Computed values

antiferrodistortive strontium titanate, neutral interstitial Li (Li_{i}), cell size N_atoms = 40 | MS2 | computed max. energy gap near EF: 2.499 eV | computed energy of the lowest unoccupied state relative to the highest occupied state: 0.000 eV [lab value: SrTiO3 (perovskite, I4/mcm): band gap = 3.25 eV (single crystal, 8 K, time-gated photoluminescence)]